## hexagonal Rh-Co compound RhCo5 in P-62m
PET-OMat-S (machine-learned potential) results
Hill shear modulus: 88.15 GPa
Young's modulus E in the Hill approximation: 220.4 GPa
elastic stiffness c11: 269.1 GPa
elastic stiffness c12: 98.45 GPa
elastic stiffness c13: 72.81 GPa
elastic stiffness c33: 296.5 GPa

## orthorhombic KMg3CdP3 (potassium magnesium cadmium phosphide) in Pmm2
mBEEF results
remark: doubtful
hole effective mass mh* harmonically averaged over directions: 0.730 m0

## tetragonal Ca-Ag-Bi compound CaAgBi2 in P4/nmm
DFT (LDA) results
DOS within ~0.2 eV of EF: 0.464 states/eV per atom
Hill shear modulus: 21.47 GPa
Young's modulus E in the Hill approximation: 57.28 GPa
elastic stiffness c11: 90.92 GPa
elastic stiffness c12: 49.06 GPa
elastic stiffness c13: 40.58 GPa

## tetragonal K5PtAgO2 (potassium platinum silver oxide) in P4/mmm
DFT (PBEsol) results
bulk modulus B0: 23 GPa

## rhombohedral zinc zirconate in R3c
DFT (PBEsol) results
me*: 0.50 m0

## tetragonal Ta-Pt-Al compound TaPt2Al3 in P4/mmm, with the lattice vectors of TaCo2Al3
MS0 results
DOS within ~0.2 eV of EF: 0.380 states/eV per atom

## monoclinic Sr-Ag-Tl compound Sr2AgTl in P2_1/m
BEEF-vdW results
formation energy per atom: -0.3 eV atom⁻¹

## tetragonal Zr-Cr-Ir compound ZrCrIr6 in P4/mmm
MACE-MPA-0 (machine-learned potential) results
remark: without LO-TO splitting
ω_max(Γ): 220 1/cm

## hexagonal Zr-Co-Sn compound Zr3Co2Sn3 in P-62m
DFT (r2SCAN) results
formation energy per atom: -0.4 eV atom⁻¹

## rhombohedral carbon dioxide in R-3c
rev-vdW-DF2 results
volume per atom: 14 A^3/atom
measured: CO2 (Pa-3): volume 14.82 Å³/atom (150 K, diffraction)

## Mg3SnPb2As3Sb3 in Cm
DFT (r2SCAN) results
average nearest-neighbor distance at the 4-coordinate Mg site: 2.705 angstrom

## ZrCu4Cd in F-43m
HSE12 results
bulk modulus B0: 125 GPa

## orthorhombic Fe-Zn compound Fe3Zn in Immm
DFT (r2SCAN) results
formation energy per atom: 0.0 eV atom⁻¹

## TaRh2 in Cmmm, +1.5% biaxial strain in the (100) plane, other dimensions held
DFT (r2SCAN) results
remark: doubtful
E(ε) − E(0): 11.73 meV per atom

## Kr in Fm-3m, at 2 GPa
rVV10 results
me*: 0.37 m0
measured: Kr (solid, Fm-3m) at ambient pressure: electron mass 0.5 m_e (from Wannier series of methyl iodide impurity, impurity absorption spectra)

## rhombohedral calcium hexafluorosilicate in R-3
optPBE-vdW results
remark: doubtful
hole effective mass mh* harmonically averaged over directions: 8.076 m0

## orthorhombic Lu2SSe2 in Immm, uniaxial [001] strain of -2%
DFT (PBEsol) results
hole effective mass mh* harmonically averaged over directions: 0.327 m0
E(ε) − E(0): 2.005 meV per atom
stress along the uniaxial loading direction (positive for tension): -1.207 GPa

## Zr6CBi in R-3
DFT (LDA) results
volume per atom: 20 A^3/atom

## rhombohedral LuCuO3 (lutetium copper oxide) in R-3c
DFT (PBEsol) results
formation energy per atom: -2.0 eV atom⁻¹

## tetragonal Al2Ir2FeMnHf2 in P-4m2
r²SCAN+rVV10 results
remark: doubtful
frequency of the lowest Γ-point optical mode (negative values denote imaginary frequencies): 87.94 1/cm

## monoclinic Mg5B3O9F in Cm
DFT (r2SCAN) results
formation energy per atom: -3.0 eV atom⁻¹

## cubic V-Mn-Fe-Al compound VMnFeAl in F-43m
MS-PBEl results
remark: doubtful
formation energy per atom: -0.4 eV atom⁻¹

## monoclinic Pd-Ag compound Pd5Ag in C2/m, ε_biax = -2% in the (001) plane
DFT (LDA) results
DOS within ~0.2 eV of EF: 1.583 states/eV per atom
E(ε) − E(0): 13.45 meV per atom
half-trace of the in-plane stress tensor (compression negative): -7.899 GPa

## trigonal CsHgInCl6 (cesium mercury indium chloride) in P312
DFT (PBEsol) results
remark: doubtful
hole effective mass mh* harmonically averaged over directions: 4.291 m0

## wurtzite-stannite copper zinc silicon selenide, ε_biax = +2% in the (010) plane, all other strains zero
GLLB-SC results
theoretical band gap: 1.4 eV
measured: unstrained Cu2ZnSiSe4 (orthorhombic, wurtzite-derived, Pmn21): band gap 2.2 eV

## orthorhombic CdZn4O5 (cadmium zinc oxide) in Immm
DFT (PBEsol) results
me*: 0.15 m0

## TlSe-type GaInTe2
TM results
volume per atom: 28 A^3/atom

## rhombohedral cesium hexafluorobromate in R-3m
AM05 results
formation energy per atom: -1.6 eV atom⁻¹

## trigonal Tl2LiTiCl6 (thallium lithium titanium chloride) in P-3m1, with the lattice vectors of K2LiTiCl6
DFT (r2SCAN) results
magnetic moment: 0.1 μ_B/atom

## tetragonal Fe-Co-Li compound FeCo5Li2 in I4/mmm
DFT (LDA) results
volume per atom: 10 A^3/atom

## cubic Ta-W compound TaW2 in Fd-3m
DFT (LDA) results
formation energy per atom: 0.1 eV atom⁻¹

## triclinic LaNa2BiS4 (lanthanum sodium bismuth sulfide) in P-1
r²SCANh results
theoretical band gap: 3.2 eV